Calculated properties

Q: What does DFT-r2SCAN give for Pd substituting for Pt in CaPtGa6 in P4/mmm (1 in 4)?
A: The cell parameter a is 4.288 Å, the unit cell dimension c is 8.181 Å, the doped-site bond distance d_avg, averaged over the 8 nearest neighbours is 2.562 Å and the volumetric strain based on volume per atom is -0.070 %.

Task: estimate the DFT-PBEsol result for B incorporated on the Zn sublattice (site 2 of 4) in HgZn₄Te₅ in #8 (1/12 substitution).
Answer: cell parameter a 7.514 Å, lattice parameter b 4.301 Å, unit cell dimension c 17.81 Å, doped-site bond distance d_avg, averaged over the 4 nearest neighbours 2.369 Å and volumetric strain based on volume per atom -1.744 %

Experimentally, BaRh2B2 (I4/mmm) has a = 3.915 Å.
Task: estimate the DFT-r2SCAN result for BaRh2B2 in #139.
Answer: cell parameter a 3.911 Å, unit cell dimension c 11.43 Å, mass density 6.926 g/cm3, average nearest-neighbour interatomic distance 2.373 Å and shortest interatomic distance 2.100 Å

Task: estimate the DFT-r2SCAN result for Au_Ag in Ca2Ag in #139 (1 of 9 replaced).
Answer: cell parameter a 3.704 Å, unit cell dimension c 13.39 Å, doped-site bond distance d_avg, averaged over the 8 nearest neighbours 3.136 Å and volumetric strain based on volume per atom -0.518 %

Task: estimate the r²SCAN+rVV10 result for WMoSe2Te2 in #25.
Answer: cell parameter a 3.423 Å, lattice parameter b 13.80 Å and unit cell dimension c 5.911 Å

Q: What does DFT-r2SCAN give for Ru4CoNi3 in #44?
A: The cell parameter a is 2.632 Å, the lattice parameter b is 16.29 Å, the unit cell dimension c is 4.556 Å, the mass density is 10.87 g/cm3, the average nearest-neighbour interatomic distance is 2.534 Å and the average distance from Co to its 12 nearest neighbors is 2.584 Å.

Q: What does DFT-r2SCAN give for Cu_Ni in Ni2HfGe2 in #139 (10% Cu-doped)?
A: The cell parameter a is 3.807 Å, the unit cell dimension c is 10.01 Å, the doped-site bond distance d_avg, averaged over the 4 nearest neighbours is 2.351 Å and the volumetric strain based on volume per atom is 0.422 %.

Experimentally, Pt7Cu (Fm-3m) has a = 7.789 Å (kitagohaite, Ca7Ge type, powder XRD).
Q: What does DFT-r2SCAN give for Pt7Cu in #225?
A: The cell parameter a is 7.806 Å.

Task: estimate the DFT-r2SCAN result for Ag_Pt (site 2 of 3) in Ca2Pt4ZnSi3 in #115 (1 of 16 replaced).
Answer: cell parameter a 4.218 Å, unit cell dimension c 9.961 Å, doped-site bond distance d_avg, averaged over the 4 nearest neighbours 2.561 Å and volumetric strain based on volume per atom 0.658 %

Q: What does r²SCAN+D3(BJ) give for Fe_Mo (next to 3 S and 3 Se) in MoSSe in #156 (1 of 12 replaced)?
A: The cell parameter a is 3.238 Å, the unit cell dimension c is 18.91 Å, the doped-site bond distance d_avg, averaged over the 6 nearest neighbours is 2.406 Å and the volumetric strain based on volume per atom is -0.100 %.

Q: What does DFT-r2SCAN give for RhCu2In in #119?
A: The cell parameter a is 3.927 Å, the unit cell dimension c is 7.375 Å, the mass density is 10.07 g/cm3, the average nearest-neighbour interatomic distance is 2.694 Å and the shortest interatomic distance is 2.694 Å.

Q: What does DFT-HSE06 give for Zn6S5Se in C222?
A: The cell parameter a is 5.471 Å, the lattice parameter b is 16.41 Å, the unit cell dimension c is 5.471 Å, the mass density is 4.270 g/cm3, the average nearest-neighbour interatomic distance is 2.360 Å and the average distance from Zn to its 4 nearest neighbors is 2.369 Å.